ZrSiS4 in I4_1/amd; GW (G0W0@PBE) (remark: doubtful: the result may have an error that comes from the set-up or the analysis); calculated band-gap energy: 2.11 eV
Li2HfF6 in P-31m; GW (G0W0@HSE06); calculated band-gap energy: 12.51 eV
MnRh2Ni6 in C2/m; PBEsol+DMFT; calculated band-gap energy: 0.00 eV
SrHOBr in P63mc; HSE06; calculated band-gap energy: 5.73 eV
MgHf3C in Pm-3m; HSE06; calculated band-gap energy: 0.00 eV
chalcopyrite ZnSiAs2, -3.6% biaxial strain parallel to (110); GW (G0W0@HSE06); calculated band-gap energy: 1.36 eV [experiment: unstrained ZnSiAs2 (I-42d): band gap 1.7 eV]
Mg4CdZnS6 in P2/m, under an applied pressure of 8 GPa; DD-RSH-CAM; calculated band-gap energy: 3.09 eV
MgZnSi2O6 in P3m1; HSE06; calculated band-gap energy: 2.89 eV
C6H5IN2 in P-1, under an applied pressure of 4 GPa; r2SCAN+D3(BJ); calculated band-gap energy: 1.32 eV
Ca2Cr2N3 in C2/m; LDA; calculated band-gap energy: 0.00 eV
C6H6N2O2 in Pna21; HSE06+D3; calculated band-gap energy: 3.80 eV
BaTa2S6 in C2/m, -1% biaxial strain in the (100) plane; r2SCANh; calculated band-gap energy: 2.07 eV